TaTe₂O₆Cl in P1̄, #2
functional: DD-r2SCANH with spin-orbit coupling
computed band gap: 4.74 eV

Pt2HfIn in Fm-3m
functional: r2SCAN
computed band gap: 0.00 eV

Bi₂Te in P4/nmm, #129
functional: HSE06
computed band gap: 0.00 eV

NbI₃Cl₂ in Imm2, #44
functional: HSE06
computed band gap: 2.06 eV

iron diarsenide (FeAs₂) in Pnnm, #58
functional: r2SCAN
computed band gap: 0.51 eV
experiment: band gap 0.22 eV (298 K)

KAlS2 in I4/mcm
functional: r2SCAN
computed band gap: 4.50 eV

Al₂MgLi₂ in R3̄m, #166
functional: PBEsol
computed band gap: 0.00 eV

TiSi₂O₆ in C2/c, #15
functional: HSE06
computed band gap: 6.15 eV

PbCsClF₂ in P4mm, #99
functional: HSE06
computed band gap: 4.16 eV

RbAsTe₂ in R3̄m, #166
functional: HSE06
computed band gap: 1.16 eV

Tl₂OHBr in P2₁/m, #11
functional: G0W0 with spin-orbit coupling
computed band gap: 2.91 eV

ZnBeK₂P₂ in Pmmn, #59
functional: HSE06
computed band gap: 1.63 eV

potassium lanthanum sulfide (KLaS₂) in R3̄m, #166
functional: DD-r2SCANH with spin-orbit coupling
computed band gap: 4.27 eV
experiment: KLaS2 (R-3m): band gap 3.82 eV (doped, band edge in photoluminescence excitation)

GePBr7 in R3m
functional: DD-r2SCANH with spin-orbit coupling
computed band gap: 4.34 eV

LaSr₃Sb₃ in R3c, #161
functional: r2SCAN
computed band gap: 0.77 eV

Ca2AuAs in Fm-3m
functional: HSE06
computed band gap: 0.38 eV